r²SCAN+rVV10 predicts that BiFr₃Pt₂RbSb₃ (space group Pm, #6) has a volume of 39.1 Å³ per atom.
r²SCAN+rVV10 gives O₅Sn₃ (space group Immm, #71) a volume of 12.3 Å³ per atom.
r²SCAN+U predicts that Ni₂O₄Pt (space group Cmmm, #65) has a volume of 10.9 Å³ per atom.
r2SCAN meta-GGA gives Ga₂Sc₃ (space group I4/mmm, #139) a volume of 19.9 Å³ per atom. In experiments on Ga2Sc3 (I4/mcm), the volume is 20.35 Å³/atom (diffraction).
r²SCAN+rVV10 gives Bi₂SiTe₅ (space group P-1, #2) a volume of 34.0 Å³ per atom.
r²SCAN+rVV10 gives Mn₃SSe₂ (space group P-3m1, #164) a volume of 18.7 Å³ per atom.
r2SCAN meta-GGA gives InPd₂Pt₂ (space group C2/c, #15) a volume of 15.9 Å³ per atom.
r²SCAN+rVV10 gives BaLaNbO₅ (space group P2₁/c, #14) a volume of 14.2 Å³ per atom.
r²SCAN+U predicts that FeNO₅Sc₂Ti (space group P-6m2, #187) has a volume of 11.3 Å³ per atom.
r²SCAN+rVV10 predicts that IrMo₃Te₅ (space group P-1, #2) has a volume of 27.5 Å³ per atom.
r2SCAN meta-GGA predicts that AlBGaN₃ (space group Pmm2, #25) has a volume of 11.8 Å³ per atom.
r2SCAN meta-GGA gives Be₃NiO₅ (space group Cmc2₁, #36) a volume of 7.5 Å³ per atom.